DFT results

formula & symmetry & system & theory & remark & result & experiment \\
\hline
Sr3WTe5 & P-1, #2 & - & r²SCAN+rVV10 & - & volumetric mass density 5.97 g/cc; formation energy ΔE_cp relative to the most competing phases 57 meV/atom; cohesive energy (E_coh) 4.31 eV atom⁻¹; D(E_F) 0.08 per eV per atom & - \\
LiGaAl2As2Se2 & P-4m2, #115 & carriers: holes & full matrix elements in PBEsol, on HSE06's bands & - & full-matrix-element hole mobility 80 cm2/V·s & - \\
Sr3Y2P4 & R3 & - & r²SCAN & - & volume 26.6 Å³ per atom & - \\
germanium nitride (Ge3N4) & P-43m, #215 & - & DD-r²SCANH with spin-orbit coupling & - & E_g^dir − E_g (DD-r2SCANH) 0.00 eV & - \\
Mn3Ge5 & P-4n2, #118 & - & r²SCAN & - & largest atomic magnetic moment 2.94 Bohr magnetons; μ_0M_s 0.00 T; magnitude of the spin polarisation of the Fermi-level density of states 2 %; FM stabilisation energy against the most favourable competing order -123 meV per magnetic atom & - \\
cupric oxide (CuO) & C2/c, #15 & - & HSE & - & enthalpy of formation -0.66 eV atom⁻¹ & CuO (tenorite, C2/c): formation enthalpy -0.8152 eV/atom (298 K) \\
BaWCu2 & P-3m1, #164 & - & r²SCAN & - & volume 23.9 Å³ per atom & - \\
Zn2PtO4 & Imma, #74 & - & r²SCAN & - & magnetic moment per atom 0.00 Bohr magnetons per atom & - \\
ScFe4Si2 & Pnnm, #58 & - & r²SCAN & - & volumetric mass density 5.84 g/cc; formation energy ΔE_cp relative to the most competing phases 21 meV/atom; cohesive energy (E_coh) 4.96 eV atom⁻¹; D(E_F) 0.49 per eV per atom & - \\
MnF2 & Pa-3 & - & r²SCAN+U+rVV10 & - & volumetric mass density 4.33 g/cc; formation energy ΔE_cp relative to the most competing phases -211 meV/atom & MnF2 (P42/mnm): density 4 g/cm³ \\
Ti2MnFeRuCu & P4/nmm, #129 & - & r²SCAN & - & volume 13.8 Å³ per atom & - \\
zincochromite (zinc chromite) & - & - & r²SCAN+U & - & enthalpy of formation -2.26 eV atom⁻¹ & formation enthalpy -1539 kJ/mol (third-law analysis of published high-temperature equilibria) \\
Co2Rh4Be2Al3 & I4/mmm, #139 & - & r²SCAN & - & volumetric mass density 7.98 g/cc; formation energy ΔE_cp relative to the most competing phases 30 meV/atom; cohesive energy (E_coh) 5.28 eV atom⁻¹; D(E_F) 0.28 per eV per atom & - \\
SrScO & P2/m, #10 & - & r²SCAN & - & enthalpy of formation -2.01 eV atom⁻¹ & - \\
Co2CuGe3 & C2/m, #12 & - & r²SCAN & the magnetic order is undecided & magnetic moment per atom 0.14 Bohr magnetons per atom & - \\
Sc2S3 & Fddd & - & r²SCAN+rVV10 & - & volume 21.1 Å³ per atom & - \\
potassium hexafluorophosphate (KPF6) & R-3, #148 & (11-20) slab & r²SCAN & - & ionization energy 9.66 eV & - \\
ScCrF6 & Fm-3m, #225 & - & r²SCAN+U & - & B_0 110 GPa & - \\
RuAl2Sn4 & P2/m, #10 & - & r²SCAN & - & magnetic moment per atom 0.00 Bohr magnetons per atom & - \\
LuMgCo2 & Pmma, #51 & - & r²SCAN & - & magnetic moment per atom 0.78 Bohr magnetons per atom & - \\
CdBe2O3 & Imm2, #44 & - & r²SCAN & - & theoretical E_g (direct) 2.32 eV & - \\
KNa2Sb(011) surface & Pmmn, #59 & - & r²SCAN & - & surface energy per unit area 0.30 J/m2 & - \\
InGaS3 & Cc, #9 & - & r²SCAN & - & O2 uptake by weight in the first reaction step 8.5 % & - \\
K4AgCuSiF12 & I4_1md, #109 & - & r²SCAN+U+rVV10 & - & theoretical E_g (direct) 0.69 eV & - \\